CuAg3Hg2Si2S8 (space group P1), at 0.5 GPa; BEEF-vdW; calculated smallest valence-to-conduction band gap at the same k-point 0.636 eV
SbGa3Se4Te2 (space group Cm), +1.6% uniaxial strain along [100]; r2SCAN; calculated smallest valence-to-conduction band gap at the same k-point 1.335 eV
davemaoite (CaSiO3) (space group Pm-3m), at 6 GPa; DD-r2SCANH; calculated smallest valence-to-conduction band gap at the same k-point 8.847 eV
C4H12I4N2 (space group P-1); evGW@r2SCAN; calculated smallest valence-to-conduction band gap at the same k-point 4.583 eV
SrAgAs (space group Immm); MGGAC; calculated smallest valence-to-conduction band gap at the same k-point 0.482 eV
HfSSe, two-dimensional crystal; r2SCAN+rVV10; calculated smallest valence-to-conduction band gap at the same k-point 1.597 eV
K4NiPdS4 (space group C2/m); HSE06; calculated smallest valence-to-conduction band gap at the same k-point 2.823 eV
ramsdellite TiO2 (space group Pnma); GLLB-SC; calculated smallest valence-to-conduction band gap at the same k-point 4.773 eV [experiment: TiO2 (anatase, I41/amd): smallest direct gap = 3.5 eV]
C16H10HgN4O2 (space group P-1); HSE12s; calculated smallest valence-to-conduction band gap at the same k-point 2.646 eV; reciprocal of the direction-averaged inverse hole effective mass 1.330 m0
C6H4ClNO2 (space group P1), at 2 GPa; PBE0; calculated smallest valence-to-conduction band gap at the same k-point 5.071 eV
Sr2CoNbO6 (space group Fm-3m); MN12-SX; calculated smallest valence-to-conduction band gap at the same k-point 4.239 eV
GaAlBP3 (space group Cm); AK13; calculated smallest valence-to-conduction band gap at the same k-point 2.050 eV
CS2 (space group Pbcn), at 1 GPa; HSE06+D3; calculated smallest valence-to-conduction band gap at the same k-point 3.764 eV; reciprocal of the direction-averaged inverse hole effective mass 1.020 m0
Pb2ScO3F (space group P4/nmm); DD-r2SCANH; calculated smallest valence-to-conduction band gap at the same k-point 3.563 eV
2H-WS2; HSE06; calculated smallest valence-to-conduction band gap at the same k-point 2.241 eV [experiment: smallest direct gap = 1.97 eV (roughly, as the A exciton's energy, at an unstated temperature, by spectroscopic ellipsometry, on exfoliated multilayer flakes)]
Y2CN2O2 (space group P63/mmc); evGW@r2SCAN; calculated smallest valence-to-conduction band gap at the same k-point 5.836 eV